Computed values

CuAu$_6$Sn [P4/mmm, No. 123] by r²SCAN -> average volume per atom 17.6 Å³ per atom
PtGaF$_6$ [P$\bar{1}$, No. 2] by r²SCAN -> average volume per atom 12.3 Å³ per atom
Al(SH)Se [Cm] by r2SCAN+rVV10 -> average volume per atom 20.2 Å³ per atom
Zn2CrTa2O8 [P-1] by r2SCAN+U -> average volume per atom 11.5 Å³ per atom
RhPd$_2$PtGa$_2$ [Pmc2$_1$, No. 26] by r²SCAN -> average volume per atom 14.4 Å³ per atom
Y$_4$GaS$_3$ [I4/mmm, No. 139] by r²SCAN -> average volume per atom 22.4 Å³ per atom
Zr$_2$TeSe$_3$ [C2/m, No. 12] by r2SCAN+rVV10 -> average volume per atom 27.2 Å³ per atom
Rb$_2$TlI$_3$ [C2/m, No. 12] by r2SCAN+rVV10 -> average volume per atom 46.4 Å³ per atom
C$_8$H$_6$CuN$_3$ [P2$_1$/c, No. 14] by r2SCAN+rVV10 -> average volume per atom 9.4 Å³ per atom
YZnGe$_2$ [I4/mmm, No. 139] by r²SCAN -> average volume per atom 19.4 Å³ per atom
CsTlTiCl$_6$ [P312, No. 149] by r2SCAN+rVV10 -> average volume per atom 34.6 Å³ per atom
Pd4AuAl [Cmmm] by r²SCAN -> average volume per atom 15.1 Å³ per atom
Na$_3$NiOs$_2$O$_9$ [P$\bar{3}$m1, No. 164] by r2SCAN+U -> average volume per atom 11.3 Å³ per atom
PtAu$_2$ [P$\bar{3}$m1, No. 164] by r²SCAN -> average volume per atom 16.7 Å³ per atom
AgC$_2$N$_5$ [P2$_1$/c, No. 14] by r²SCAN -> average volume per atom 12.9 Å³ per atom
Pd$_2$AuAl$_2$ [Cmc2$_1$, No. 36] by r²SCAN -> average volume per atom 15.3 Å³ per atom
YPt$_4$Ge$_{12}$ [Im$\bar{3}$, No. 204] by r²SCAN -> average volume per atom 18.9 Å³ per atom
LaCu$_4$Sb$_3$ [P4/mmm, No. 123] by r²SCAN -> average volume per atom 20.6 Å³ per atom
Mg14NiBi [P-6m2] by r²SCAN -> average volume per atom 21.6 Å³ per atom
Fr2TaPo3O12 [R-3m] by r²SCAN -> average volume per atom 17.4 Å³ per atom
Pd$_8$Cu$_2$Si [C2/m, No. 12] by r²SCAN -> average volume per atom 14.4 Å³ per atom
Fr3PoF8 [I-42m] by r²SCAN -> average volume per atom 21.6 Å³ per atom
Nb5Ru [Cmmm] by r²SCAN -> average volume per atom 17.1 Å³ per atom
CsNa$_2$Cl$_3$ [Immm, No. 71] by r2SCAN+rVV10 -> average volume per atom 28.7 Å³ per atom
Mn4AlGeC2 [P-6m2] by r²SCAN -> average volume per atom 11.2 Å³ per atom
LaIrPd$_2$Al$_4$ [R$\bar{3}$m, No. 166] by r²SCAN -> average volume per atom 18.1 Å³ per atom
Mg2Pd3Al9 [C2/c] by r²SCAN -> average volume per atom 16.4 Å³ per atom
CsH$_2$PO$_3$ [P2$_1$/c, No. 14] by r²SCAN -> average volume per atom 16.2 Å³ per atom [expt.: volume = 16.09 Å³/atom (150 K, diffraction)]
FePd2Au [P4/mmm] by r²SCAN -> average volume per atom 15.1 Å³ per atom
olivine MgMnGeO$_4$ by r2SCAN+U -> average volume per atom 11.6 Å³ per atom
Y$_8$IrIn$_3$ [P6$_3$mc, No. 186] by r²SCAN -> average volume per atom 27.9 Å³ per atom
BaCaV2O7 [Pnma] by r²SCAN -> average volume per atom 15.1 Å³ per atom